Simulation summary

CuLi2S2 (space group P-4m2, tetragonal) (ordered P-4m2 structure with 100% unlike-atom pairs) was studied in DFT-PBE, where its density of electronic states g(E) within roughly 0.4 eV on either side of the Fermi level equals 0.605 states/eV per atom and its E − E(P-4m2 order, 67% unlike pairs) equals 46.49 meV atom⁻¹.
Within GFN1-xTB (tight binding), ordered W0.5Mo0.5S1.5Se0.5 (space group Cm, monoclinic) (biaxial ε∥ = +1.5%, (100) plane) is found to have a hole effective mass (harmonic mean over directions) of 0.898 m_e, a ΔE vs. the undeformed cell of 4.920 meV atom⁻¹ and a mean in-plane stress σ∥ (positive = tensile) of 2.915 GPa.
Within DFT-PBE, Cu2Ni (space group Fm-3m, cubic) (remark: doubtful: differences from other cells or methods may come from unequal k-meshes, smearings or other settings) is found to have a lowest Γ-point phonon frequency excluding acoustic modes (imaginary reported as negative) of 175.6 cm⁻¹.
corundum-type V2O3 (space group R-3c) (-2% uniaxial strain along [1-100]) was studied in DFT-PBE, where its volume per atom equals 9.8 Å³/atom. When unstrained V2O3 (R-3c) is measured, the volume is 9.86 Å³/atom (diffraction).